[r2SCAN] stishovite (SiO2) (P42/mnm): V/N = 7.8 Å³ per atom [expt.: volume = 7.77 Å³/atom (diffraction)]
[r2SCAN] orthorhombic AlCNSi (130) surface (Pmn21, orthorhombic): surface energy σ = 2.55 J m⁻²